Computed values

Within HSE06, MgZn4S3Se2 [R3m] (+2.4% uniaxial strain along [1-100]) is found to have a theoretical minimum direct band gap of 2.516 eV, a strain energy of 3.090 meV per atom and a uniaxial stress (tension positive) of 1.913 GPa.
Within HSE06, NaO2Cl [C2/c] (-0.5% uniaxial strain along [001]) is found to have a theoretical minimum direct band gap of 4.283 eV.
Within GLLB-SC, Ca2GeSiN4 [No. 82] is found to have a theoretical minimum direct band gap of 6.131 eV.
Within HSE06, AlGaTe3 [Cc] (+1% biaxial strain in the (100) plane) is found to have a theoretical minimum direct band gap of 1.404 eV, a strain energy of 1.056 meV per atom and a mean in-plane stress (negative in compression) of 0.505 GPa.
When unstrained Na2PdC2 (P-3m1) is measured, the smallest direct gap is 2.09 eV (powder, diffuse reflectance). Na2PdC2 [No. 164] (-3.6% axial strain along [0001] at fixed cross-section) was studied in HSE12s, where its theoretical minimum direct band gap equals 1.570 eV.
Within GW (G₀W₀@HSE06), LiCaAs [No. 194] (same cell size and shape as LiSrAs) is found to have a theoretical minimum direct band gap of 2.095 eV.
Within HSE06, Mg5S3SeTe [No. 44] (at a pressure of 2 GPa) is found to have a theoretical minimum direct band gap of 2.939 eV.
When unstrained Cu2GeS3 (Cc) is measured, the band gap is 1.65 eV (powder, 295 K, quantum-efficiency edge). monoclinic copper germanium sulfide (biaxially strained by +1.5% in the (010) plane) was studied in EV93, where its theoretical minimum direct band gap equals 0.403 eV.
Within HSE06, AlBN2 [No. 26] (biaxially strained by -0.5% in the (001) plane) is found to have a theoretical minimum direct band gap of 6.154 eV.
zinc-blende BeS [F-43m] (+1% uniaxial strain along [001]) was studied in HSE06, where its theoretical minimum direct band gap equals 6.887 eV.
Within B3LYP, SrMg2Sb2 [No. 164] is found to have a theoretical minimum direct band gap of 2.619 eV.
Within CAM-B3LYP, cesium selenide [No. 225] is found to have a theoretical minimum direct band gap of 5.659 eV.
magnesium cyanamide [No. 166] ([11-20] axis strained uniaxially by -3%) was studied in DD-r2SCANH, where its theoretical minimum direct band gap equals 7.319 eV.
Within LDA, CsNa2RhCl6 [No. 148] is found to have a theoretical minimum direct band gap of 1.822 eV.
Within sX-LDA, MgCu2SnSe3Te [No. 8] is found to have a theoretical minimum direct band gap of 1.015 eV.
As measured, unstrained Zr3N4 (cubic Th3P4 type, I-43d) has a band gap of 1.6 eV (direct; spectroscopy combined with theory, soft X-ray spectroscopy). Within HSE06, Th3P4-type zirconium(IV) nitride (+1% equibiaxial strain in (110), other strain components zero) is found to have a theoretical minimum direct band gap of 1.548 eV, a strain energy of 3.234 meV per atom and a mean in-plane stress (negative in compression) of 4.463 GPa.